Simulation summary

[HSE06] MgWO₄ (space group P6₃mc, no. 186): calculated smallest direct gap = 6.65 eV, volumetric mass density = 2.90 g/cm³, energy above the lowest-energy combination of other phases = 14 meV/atom [experiment: MgWO4 (P2/c): band gap 4.95 eV (77 K, excitation threshold of thermally stimulated luminescence), density 6841 kg/m³, or 6.841 g/cm³]
[HSE06] Cu₂HgCl₄ (space group P-42m, no. 111): calculated smallest direct gap = 1.72 eV, volumetric mass density = 4.45 g/cm³, energy above the lowest-energy combination of other phases = 21 meV/atom